[HSE06] PbSnS2 (P2_1/c): calculated band gap = 1.51 eV [expt.: PbSnS2 (Pnma): optical gap = 1.05 eV]
[r²SCAN] Ca2Te5Cl2 (Cmcm): least plasma energy over polarisations = 0.02 eV, ratio of the second-greatest to the greatest of the three principal plasma energies = 0.99, share of sunlight that a flat surface absorbs = 34 %, transmittance of daylight through a film 10 nm thick = 74 %, plasmonic quality −ε1/ε2 at 633 nm = 4.80, reflectance at 633 nm = 68 %
[r²SCAN] orthorhombic perovskite cadmium metatitanate (Pnma): density = 6.30 g/cm³, energy above competing phases = 27 meV/atom, cohesive energy = 5.38 eV/atom [expt.: density = 6.5 g/cm³ (orthorhombic, 298 K)]
[r²SCAN] MgTa2O6 (magnesium ditantalate) (P4_2/mnm): density = 7.81 g/cm³, energy above competing phases = 6 meV/atom, cohesive energy = 6.99 eV/atom
[harmonic phonons in HSE06+D3 (as a correction to r2SCAN+rVV10's)] TeO2 (tellurium(IV) oxide) (Pca2_1): lowest optical phonon at Γ (negative if imaginary) by HSE06 = 68 cm⁻¹, highest phonon at Γ without the LO shift by HSE06 = 792 cm⁻¹, lowest phonon among the waves that double the cell (negative if imaginary) by HSE06 = 19 cm⁻¹, most imaginary phonon (negative, or 0 if there is none) by HSE06 = 0 cm⁻¹, top of the phonon spectrum by HSE06 = 844 cm⁻¹, mean phonon frequency by HSE06 = 341 cm⁻¹ [expt.: TeO2 (alpha-TeO2 tetragonal, P41212): highest zone-centre phonon = 784 cm⁻¹ (single crystal, polarized Raman)]
[HSE06] MgNiP2O7 (P1): calculated band gap = 4.97 eV
[HSE06] wurtzite gallium monophosphide: net moment = 0.00 μB per atom
[r2SCAN+U] KBa2CoO4(O2) (Ibam): volume = 16.6 Å³ per atom
[r2SCAN+DMFT at 600 K with no U on the anions and a fixed double counting, paramagnetic, from the conductivity under 0.5 eV] Li2Ba3Fe4As6 (Fmmm), double counting: fixed, bands: r2scan, kelvin: 600, wavelength: 5000: plasma energy of the conductivity under 0.5 eV by DMFT = 2.41 eV
[r2SCAN, at 300 K with vibrations] W2Re2Al3 (I4/mmm): volume at 300 K with vibrations by r2SCAN = 14.78 Å³ per atom
[r2SCAN+rVV10] Al2O (dialuminum monoxide) (Fmmm), (100) face (remark: perhaps lowered by a distortion): surface energy = 0.60 J/m²
[a learned potential] Ti4RuOs3 (Im-3m), pair: Os Ru: cost of the cheapest exchange of two atoms by a learned potential, in cells that it relaxed and DFT didn't = 0.00 eV, height of the lowest other order in the smallest cells, or in any if it lies clearly below the crystal, by a learned potential, in cells that it relaxed and DFT didn't = 0.0 meV per atom
[r2SCAN+rVV10] CsYFeS3 (Cmcm): density = 3.88 g/cm³, energy above competing phases = 30 meV/atom, cohesive energy = 4.84 eV/atom
[r2SCAN+U] LuCu6Ta7O22 (C2), (10-2) face: surface energy = 1.06 J/m²
[r²SCAN] ZnGaAlSiAs4 (I-4), (211) face: surface energy = 0.84 J/m²
[r2SCAN+rVV10] DyGaTe (P-3m1): density = 7.04 g/cm³, energy above competing phases = 194 meV/atom, states at Fermi level = 0.25 per eV per atom
[r2SCAN+rVV10] ordered AgGa0.5Al0.5Te2 (I-42m): calculated band gap = 0.51 eV
[r²SCAN] LaCu3O4 (Pm-3n): share of sunlight that a flat surface absorbs = 75 %, transmittance of daylight through a film 10 nm thick = 74 %, plasmonic quality −ε1/ε2 at 633 nm = 0.00, reflectance at 633 nm = 14 %, mean ε2 of the transitions between bands from 800 to 2500 nm = 8.5, mean absorption of a small sphere in water from 700 to 1350 nm = 12.8 μm² per μm³
[r²SCAN] chalcopyrite BeSiP2, (100) face: surface energy = 1.36 J/m²
[r²SCAN] Hf2TiO6 (P21/c): density = 8.38 g/cm³, energy above competing phases = 18 meV/atom
[r²SCAN] CuZn2GaSe4 (I-4): density = 5.41 g/cm³, energy above competing phases = 6 meV/atom, cohesive energy = 3.18 eV/atom
[r2SCAN+U] Bi3Fe2GaO9 (Cc): volume = 12.4 Å³ per atom
[r2SCAN+rVV10] stibioclaudetite (SbAsO3) (P2_1/c): shear modulus = 19 GPa, Young's modulus = 45 GPa
[r²SCAN] CaFeN (P4/mmm), temperature: 300 (remark: without scattering by electrons or spins; metallic, and in good metals electrons carry most of the heat; the lattice part leaves out scattering by electrons, so may be too high): lattice thermal conductivity in its best direction at 300 K by the Boltzmann equation in r2SCAN = 69.15 W/(m K), mean lattice thermal conductivity with one isotope of each element at 300 K by the Boltzmann equation in r2SCAN = 36.68 W/(m K), lattice thermal conductivity along a at 300 K by the Boltzmann equation in r2SCAN = 17.16 W/(m K), lattice thermal conductivity along b at 300 K by the Boltzmann equation in r2SCAN = 17.16 W/(m K), lattice thermal conductivity along c at 300 K by the Boltzmann equation in r2SCAN = 69.15 W/(m K)
[Boltzmann equation in PET-MAD, on a structure that the potential relaxed and DFT didn't] CuAu-ordered Ga0.5Al0.5N, temperature: 300, grain: 20: mean lattice thermal conductivity in grains of 20 nm at 300 K by the Boltzmann equation in a learned potential = 18.04 W/(m K)
[r²SCAN] CaRh2As2 (I4/mmm), (001) face: surface energy = 0.65 J/m²
[TASK] CaBeO2 (I-42d): calculated excess of the least direct gap over the band gap in TASK = 0.00 eV
[HSE06] Ba2Sc2O4(CO3) (P-3m1): calculated least direct gap = 4.44 eV
[r2SCAN+rVV10] B1 magnesium selenide: volume = 20.2 Å³ per atom
[r²SCAN] ScSbO4 (I4_1md): volume = 11.8 Å³ per atom
[r²SCAN] Sr4HfN4 (P-1): density = 5.53 g/cm³, energy above competing phases = -49 meV/atom, cohesive energy = 4.79 eV/atom
[r²SCAN] Gd2Te2O7 (Fd-3m): volume = 14.2 Å³ per atom